Computed values

According to MACE-MPA-0 (machine-learned potential), SrMgTi2O6 (I-42m) has an E_form of -3.07 eV per atom. At the LDA level, GeSi2C2Sn (Imm2) shows an E_form of 0.22 eV per atom. At the RPBE level, Cd3Zn3S5Se (Pmm2) shows an E_form of -0.51 eV per atom. According to LAK, Hf2CSi (Imm2) (remark: doubtful: it includes the strain energy of another functional's geometry) has an E_form of -0.21 eV per atom. According to SevenNet-l3i5 (machine-learned potential), Ir5NiGe3Si3 (Imm2) has an E_form of -0.29 eV per atom. At the PBE+D3(BJ) level, WMoP2F2 (P-6m2) shows an E_form of -0.42 eV per atom. At the SCAN level, NaAuBr2 (R-3m) (remark: doubtful: it includes the strain energy of another functional's geometry) shows an E_form of -0.82 eV per atom. According to rSCAN, ZrAl2 (Fddd) (remark: doubtful: it includes the strain energy of another functional's geometry) has an E_form of -0.24 eV per atom. Measurements on ZrAl2 (P63/mmc) find a formation enthalpy of -169 kJ/mol (give or take 0.023, at 298 K, by solution calorimetry).